Calculated properties

With PW91, we obtain for monoclinic InSbGaAl₂As₅ (Cm, No. 8) a hole mass (harmonic mean over directions) of 0.437 m_e.

Calculations on an ultrathin sheet of monoclinic SnGeSeTe (Pm, No. 6) (1L nanosheet) with r2SCAN+rVV10 yield a computed smallest direct gap of 0.969 eV.

With PBEsol, we obtain for the (110) surface plane of orthorhombic IrNiGeSi (Pmm2, No. 25) (d_slab = 6.8 Å) a density of states within about 0.2 eV of the Fermi level of 0.433 states/eV per atom.

Calculations on the (112̄0) surface plane of rhombohedral Ba₂PCl (R3̄m, No. 166) (d_slab = 4.6 Å) with PBEsol yield an ionization energy of 3.0 eV.

When TiO2 (P42/mnm) is measured, the band gap is 3.1 eV (rutile). Calculations on rutile (TiO₂) with PBE yield a computed widest gap near the Fermi level of 1.847 eV and a computed gap between filled and empty levels of 1.847 eV.

Measurements on AgReO4 (I41/a) find a formation enthalpy of -176 kcal/mol (298 K). Calculations on tetragonal AgReO₄ (I4₁/a, No. 88) with r2SCAN yield a formation energy of -1.4 eV/atom.

With PBE, we obtain for a slab cut parallel to the (100) plane of Al₂Cd (approximately 9 Å thick, {110} in cubic notation, with germanium replacing the outermost cadmium) (remark: doubtful) a density of states within about 0.2 eV of the Fermi level of 0.428 states/eV per atom.

Calculations on a neutral Ga monovacancy in α-Ga₂O₃ (40-atom supercell) with PBEsol yield a mean outward shift of the defect site's first shell of neighbours of 0.157 Å and a largest shift of a host atom of 0.258 Å.

With PBEsol, we obtain for a neutral O monovacancy (site 2 of 4) in monoclinic ScInSi₂O₇ (C2, No. 5) (33-atom cell, μ_i = μ_i(pure element)) a formation energy of 4.9 eV.

Calculations on a B atom occupying a C lattice site (next to 6 Zr) in rhombohedral Zr₃NbC₄ (R3̄m, No. 166) (1-in-16 replacement) with PET-MAD-S 1.6 (machine-learned potential) yield a substitution energy of 1.5 eV.

With PBEsol, we obtain for tetragonal Ba₂HfZrO₆ (P4/mmm, No. 123) a computed band gap of 3.3 eV.

Experiment gives undoped BiCrO3 (C2/c) a band gap of 2.7 eV (approximate value). Calculations on a neutral O monovacancy (6-fold site) in rhombohedral BiCrO₃ (R32, No. 155) (30-atom supercell) with HSE06 yield a computed widest gap near the Fermi level of 1.590 eV, a computed gap between filled and empty levels of 1.590 eV, a net spin moment of the cell of 20 μB and a largest spin moment on one atom of 3.651 μB.

Calculations on a Cl atom occupying a Se lattice site in trigonal TiSnSe (P3m1, No. 156) (1-in-9 replacement) with PBEsol yield a density of states within about 0.4 eV of the Fermi level of 0.639 states/eV per atom.

Calculations on an Au atom occupying a Co lattice site (site 2 of 4) in tetragonal FeCo₇ (P4/mmm, No. 123) (dopant: Au, 14.3%) with rSCAN yield a density of states within about 0.4 eV of the Fermi level of 0.806 states/eV per atom, a spin polarisation near the Fermi level of -69.08 %, a net spin moment of the cell of 13.54 μB and a largest spin moment on one atom of 2.758 μB.

With PBEsol, we obtain for monoclinic MnFe₂Pd₃Ni₆ (Pm, No. 6) a mean distance from Fe to its 12 nearest neighbours of 2.550 Å.

With LDA, we obtain for the (100) surface plane of tetragonal VMoC (I4̄m2, No. 119) (d_slab = 6.2 Å) a density of states within about 0.2 eV of the Fermi level of 0.904 states/eV per atom.

Calculations on the (001) surface plane of MnP-type NiSi (Pnma, No. 62) (d_slab = 8.3 Å) with LDA (remark: doubtful: it includes the strain energy of another functional's geometry) yield a surface energy of 2.2 J/m2.

With rev-vdW-DF2, we obtain for a neutral Ge monovacancy in rhombohedral GeBiSbS₄ (R3m, No. 160) (28-atom cell, μ_i = μ_i(pure element)) a formation energy of 1.1 eV.

With PBE+D3(BJ), we obtain for Sb substituting for Te (site 4 of 4) in WMoTe4 (P21/m) (12.5% Sb) a density of states within about 0.4 eV of the Fermi level of 0.338 states/eV per atom.

With PET-MAD-S 1.6 (machine-learned potential), we obtain for the (112̄0) surface plane of WC-type NbN (P6̄m2, No. 187) (d_slab = 7.3 Å) a surface energy of 3.3 J/m2.

Calculations on HfB2 (P-3m1) with LAK yield a density of states within about 0.4 eV of the Fermi level of 0.080 states/eV per atom.

With r2SCAN, we obtain for a neutral Ca monovacancy in tetragonal Li₂CaSiO₄ (I4̄2m, No. 121) (32-atom cell, μ_i = μ_i(pure element)) a formation energy of 10.0 eV.

With PBE, we obtain for the (100) surface plane of orthorhombic TiFeB₂ (Pmn2₁, No. 31) (d_slab = 7.5 Å) (remark: not the ground state) a surface energy of 3.0 J/m2.

With PBE+D3(BJ), we obtain for monoclinic W₃MoSeS₅Te₂ (Pm, No. 6) a mean electron effective mass of 0.60 m_e.

With LDA, we obtain for Nb substituting for W (site 1 of 2) in WSiC2 (P3m1) (1 in 8) a density of states within about 0.4 eV of the Fermi level of 0.336 states/eV per atom.

With PBE, we obtain for the (112̄0) surface plane of gamma-MoC (d_slab = 8.7 Å) a mean distance to the nearest neighbour of 2.128 Å, a distance between the film's outermost nuclei of 7.103 Å and a shortest distance between two atoms of 2.030 Å.

With PET-MAD-S 1.6 (machine-learned potential), we obtain for monoclinic Mg₂Cd₂ZnHgTe₆ (C2, No. 5) a volume of 34 Å³/atom.

Experiment gives Cr3Te4 (C2/m) a work function of 5.49 eV (film, 7 nm, synchrotron photoemission). Calculations on the (110) surface plane of monoclinic Cr₃Te₄ (d_slab = 11.2 Å) with PBEsol yield a work function of 4.7 eV.

Calculations on hexagonal Mg₁₀CdPb (P6̄2m, No. 189) with MACE-MPA-0 (machine-learned potential) yield a shear modulus (Hill average) of 14.90 GPa, a Young's modulus (Hill average) of 39.38 GPa, an elastic constant C11 of 55.20 GPa, an elastic constant C12 of 28.24 GPa, an elastic constant C13 of 25.24 GPa and an elastic constant C33 of 63.36 GPa.

Calculations on tetragonal HfTiN₂ (P4/mmm, No. 123) with PET-OMAD-S (machine-learned potential) yield a formation energy of -1.9 eV/atom.

Calculations on the (100) surface plane of tetragonal Li₂Sn₅ (P4/mbm, No. 127) (d_slab = 10.2 Å) with PBEsol yield a density of states within about 0.2 eV of the Fermi level of 0.431 states/eV per atom.

When VO2 (P21/c) is measured, the work function is 4.81 eV. With vdW-DF-cx, we obtain for the (100) surface plane of VO₂(R) (d_slab = 13.7 Å) a work function of 5.8 eV.